First-principles data

Mn3Sn (space group P6_3/mmc) was studied in PBEsol, where its average volume per atom equals 13.3 Å3/atom.
ThS (space group Fm-3m) was studied in r2SCAN, where its average volume per atom equals 23.4 Å3/atom. In experiments on it, the volume is 22.80 Å³/atom (diffraction).
Sc3Al (space group Pm-3m) was studied in PBEsol, where its average volume per atom equals 20.9 Å3/atom.
TiSiC2 (space group P3m1) was studied in MACE-MPA-0+D3(BJ) (machine-learned potential), where its average volume per atom equals 11.3 Å3/atom.
GaBP2 (space group P3m1) was studied in PET-MAD-S 1.6 (machine-learned potential), where its average volume per atom equals 15.7 Å3/atom.
MgZn2O3 (space group Imm2) was studied in SevenNet-l3i5+D3(BJ) (machine-learned potential), where its average volume per atom equals 12.1 Å3/atom.
Ga2NAs (space group Pmn21) was studied in PET-OMat-S (machine-learned potential), where its average volume per atom equals 16.9 Å3/atom.
InGaSe2 (space group Pm) was studied in PET-OMat-S+D3(BJ) (machine-learned potential), where its average volume per atom equals 26.8 Å3/atom.
CuAl2-type Fe2B was studied in SevenNet-l3i5 (machine-learned potential), where its average volume per atom equals 9.0 Å3/atom. Measurements on it find a volume of 9.24 Å³/atom (diffraction).
Within PBE, PbFe2S3 (space group Cmcm) is found to have an average volume per atom of 18.9 Å3/atom.
Within Stillinger-Weber (force field), Hg4TeSe3 (space group P-43m) is found to have an average volume per atom of 29.5 Å3/atom.
LiGaO2 (space group P4/mmm) was studied in MACE-MPA-0 (machine-learned potential), where its average volume per atom equals 8.7 Å3/atom. Measurements on LiGaO2 (Pna21) find a volume of 10.75 Å³/atom (diffraction).